Crystal; Space group; Case; Method; Remark; Result; measured
monoclinic PbSnSSe; No. 8; -; rev-vdW-DF2; -; hole effective mass (harmonic mean over directions) 0.223 m0; -
orthorhombic Hf-Rh-Pd-Ag compound HfRhPdAg; No. 47; -; LDA; doubtful: it includes the strain energy of another functional's geometry; formation energy -0.6 eV/atom; -
chalcopyrite CdSiP2; -; -; mBJ; -; conduction-band effective mass 0.38 m0; -
TiAu2; I4/mmm; -; SevenNet-0 (machine-learned potential); -; atomic volume 17 Å³ per atom; volume 16.74 Å³/atom (diffraction)
Co2AsTe2; -; sheet, two layers, parallel, Te over Te; rVV10; -; "DOS within ~0.2 eV of EF 0.603 states/eV per atom; adhesion energy between the two layers 0.361 J m⁻²"; -
tetragonal K2Na2PoTe; No. 99; 1 + 1 superlattice; r²SCAN; -; "photon energy at which the absorption coefficient reaches 10 μm⁻¹ 3.272 eV; optical reflectivity at a wavelength of 589 nm 16.71 %; 589 nm refractive index 2.383; extinction coefficient at 589 nm 0.007; 193 nm refractive index 1.204; extinction coefficient at 193 nm 1.573"; -
GeP; -; sheet, two layers, parallel, P over Ge; rVV10; -; adhesion energy between the two layers 0.377 J m⁻²; -
NaCl-type CdTe; -; -; PET-OMat-S (machine-learned potential); -; atomic volume 29 Å³ per atom; CdTe (F-43m): volume 34.01 Å³/atom (diffraction)
tetragonal Sc-Ti-Pt compound Sc3TiPt2; No. 123; -; AM05; doubtful: it includes the strain energy of another functional's geometry; formation energy -0.7 eV/atom; -
tetragonal Mo-W-Co-Ni compound MoWCoNi; No. 123; 2 + 2 superlattice; PBEsol; -; atomic volume 13 Å³ per atom; -
Ta2NiIrP2; P21/m; 4 + 4 superlattice; PBEsol; -; DOS within ~0.4 eV of EF 0.476 states/eV per atom; -
monoclinic Ba2Mg2BiSbH2; No. 11; 2 + 2 superlattice; SOGGA; -; hole effective mass (harmonic mean over directions) 0.286 m0; -
orthorhombic Y-Ni-Rh compound Y2NiRh; No. 59; 2 + 2 superlattice; r²SCAN+rVV10; -; formation energy -0.5 eV/atom; -
tetragonal B2AsP; No. 115; 4 + 4 superlattice; mBJ; -; "hole effective mass (harmonic mean over directions) 0.336 m0; median energy of optical transitions 6.491 eV"; -
orthorhombic titanium cobalt boride TiCoB3; No. 63; -; PET-OMat-S (machine-learned potential); -; atomic volume 8 Å³ per atom; -
orthorhombic Zr-Al compound Zr2Al; No. 63; -; HSE06; -; theoretical energy band gap 0.0 eV; Zr2Al (phase not stated): band gap 0 eV (metallic, no gap)
tetragonal Mn-Fe-Al compound MnFeAl4; No. 123; -; PBEsol; -; bulk modulus B 153 GPa; -
hexagonal molybdenum arsenide MoAs; No. 187; -; r²SCAN; -; "mass per unit volume 8.772 g cm⁻³; ⟨dNN⟩ 2.551 Å; unit-cell parameter a 3.351 Å; c lattice constant 3.327 Å; average nearest-neighbor distance around As (CN = 6) 2.551 Å"; -
orthorhombic V-Rh compound VRh; No. 65; -; PBEsol+DMFT; -; "largest persistent d-electron local moment in the paramagnet 0.373 μ_B; largest instantaneous d-electron local moment 1.896 μ_B; quasiparticle mass enhancement 1.406"; -
rhombohedral Co-Pd-Mn compound CoPdMn2; No. 166; -; BEEF-vdW; -; "DOS within ~0.4 eV of EF 0.885 states/eV per atom; spin polarization near the Fermi level -18.68 %; largest atomic spin magnetic moment 3.562 μ_B"; -
orthorhombic Ti-Rh-Cu-Ni compound TiRhCu2Ni2; No. 44; 1 + 1 superlattice; optB88-vdW; -; atomic volume 12 Å³ per atom; -
rhombohedral hafnium zirconium nitride Hf3Zr3N2; No. 155; 1 + 1 superlattice; PBEsol; -; DOS within ~0.4 eV of EF 0.727 states/eV per atom; -
scandium selenide Sc2Se3; -; sheet, two layers, parallel, Se over a deeper Se; HSE06+D3; -; E_vac − E_CBM 4.7 eV; -
monoclinic Ba2Ca4SeTe5; No. 12; -; PBEsol; doubtful; conduction-band effective mass 0.35 m0; -
tetragonal Ba2HFI2; No. 115; 1 + 1 superlattice; PBEsol; -; conduction-band effective mass 0.49 m0; -
tetragonal Mn-Co-Ga compound MnCo3Ga4; No. 123; -; BEEF-vdW; -; theoretical energy band gap 0.0 eV; -
trigonal NaCuMnTeSe; No. 156; 1 + 1 superlattice; PBEsol; -; formation energy -0.4 eV/atom; -
orthorhombic Mn-Fe-Co compound Mn2FeCo; No. 38; 1 + 1 superlattice; r²SCAN; -; average nearest-neighbor distance around Fe (CN = 11) 2.405 Å; -
orthorhombic BaSrMgZnSi2; No. 25; 1 + 1 superlattice; AM05; doubtful: it includes the strain energy of another functional's geometry; formation energy -0.4 eV/atom; -
tetragonal Ti4CO2N; No. 123; 2 + 2 superlattice; r²SCAN; -; theoretical energy band gap 0.0 eV; -
orthorhombic W-Co-Ir compound W2Co5Ir5; No. 47; 1 + 1 superlattice; PBEsol; -; atomic volume 13 Å³ per atom; -
Fe4PtNi; P6/mmm; -; r²SCAN-L; -; theoretical energy band gap 0.0 eV; -